DFT results

We ran TASK on Na3BrI2 [Imm2] (in the unit cell of Ag3BrI2) and found that its calculated band-gap energy is 7.2 eV. We ran LDA on Co2PtSiGe [Amm2] and found that its magnetic moment is 0.0 Bohr magnetons per atom. We ran PBEsol on RuCo6Ni2 [Immm] (remark: doubtful: two programs disagree under PBEsol) and found that its mean atomic volume is 11 Å³ per atom. When SrAg2Sn2 [Pmmn] is calculated with HSE06 (remark: doubtful), the electronic DOS in a window of about ±0.2 eV centered on the Fermi energy is 0.440 states/eV per atom. We ran PBEsol+SOC on Zr6FeGaSn [P-6] and found that its calculated band-gap energy is 0.0 eV. We ran SevenNet-0 (machine-learned potential) on TlIrCrO6 [P312] (remark: without LO-TO splitting) and found that its highest optical phonon frequency at Γ is 591 cm⁻¹. When YAuTe2 [P-3m1] (in the unit cell of YAgTe2) is calculated with PET-OMat-S+D3(BJ) (machine-learned potential), the elastic stiffness coefficient c11 is 75.18 GPa, the elastic stiffness coefficient c12 is 41.70 GPa, the elastic stiffness coefficient c13 is 47.75 GPa, the elastic stiffness coefficient c33 is 87.99 GPa and the elastic stiffness coefficient c44 is 0.39 GPa. We ran vdW-DF3-opt1 on SrCu4Sn2 [I4/mcm] and found that its electronic DOS in a window of about ±0.4 eV centered on the Fermi energy is 0.289 states/eV per atom. When ZnGa2SnN4 [Pm] is calculated with HSE06, the electron effective mass is 0.16 mₑ. We ran optB86b-vdW on Ag2CuAsTe4 [I-4] and found that its electronic DOS in a window of about ±0.2 eV centered on the Fermi energy is 0.303 states/eV per atom. We ran r²SCAN on Zr2FeZn3 [P63/mmc] (remark: doubtful) and found that its lowest q = 0 optical phonon frequency ν_opt (minus sign if imaginary) is -199.1 cm⁻¹. When WMo3CrC5 [Amm2] is calculated with LAK (remark: doubtful: it includes the strain energy of another functional's geometry), the formation energy from the elements is 0.0 eV/atom. We ran PET-MAD-S 1.6 (machine-learned potential) on Ba2Sr2SiGe [P-4m2] and found that its mean atomic volume is 40 Å³ per atom. When Ba2Y2O5 [P21/c] (on the lattice of Ba2Bi2O5) is calculated with PBEsol (remark: doubtful: a control may not isolate what it is meant to, or may not be quite as described), the E_onset (α = 10 μm⁻¹) is 4.213 eV, the reflectance at 589 nm is 14.14 %, the index of refraction n for 589 nm light is 2.205, the index of refraction n for 193 nm light is 2.313 and the optical extinction coefficient at a wavelength of 193 nm is 1.391. We ran rSCAN on MnSnNi6 [P4/mmm] and found that its magnetic moment is 0.7 Bohr magnetons per atom. We ran MACE-MPA-0 (machine-learned potential) on Sr2CoZnO2Se2 [P3m1] and found that its Hill-averaged shear modulus GH is 25.94 GPa, its Hill-averaged Young's modulus is 66.93 GPa, its elastic stiffness coefficient c11 is 90.30 GPa, its elastic stiffness coefficient c12 is 42.51 GPa, its elastic stiffness coefficient c13 is 34.29 GPa and its elastic stiffness coefficient c33 is 78.73 GPa. We ran PET-OMat-S (machine-learned potential) on Pb2SnMg2Se5 [I4mm] and found that its mean atomic volume is 27 Å³ per atom. We ran LDA on Fe3Pd5 [Cmmm] (spin-restricted) and found that its electronic DOS in a window of about ±0.4 eV centered on the Fermi energy is 2.199 states/eV per atom. We ran PET-OMat-S (machine-learned potential) on BaYb2NiO5 [Immm] and found that its mean atomic volume is 13 Å³ per atom. Measurements on it find a volume of 13.11 Å³/atom (diffraction). We ran HSE06 on Sc2FeAlC [P4/mmm] and found that its calculated band-gap energy is 0.0 eV. When eta-AuSn4 [Ccce] (biaxially strained by +2% in the (001) plane) is calculated with PBEsol, the electronic DOS in a window of about ±0.2 eV centered on the Fermi energy is 0.471 states/eV per atom, the E(ε) − E(0) is 5.308 meV per atom and the half-trace of the in-plane stress tensor (compression negative) is 1.621 GPa. When bismuth tungstate [Aea2] is calculated with r²SCAN, the mean atomic volume is 14 Å³ per atom. In the lab, Bi2WO6 (Pca21) shows a volume of 13.53 Å³/atom (296 K, diffraction). We ran HSE06 on ordered Cd0.75Zn0.25Se [R3m] and found that its calculated band-gap energy is 1.6 eV. When Au2CuTiTe4 [I-42m] is calculated with r2SCAN+SOC, the mean atomic volume is 29 Å³ per atom.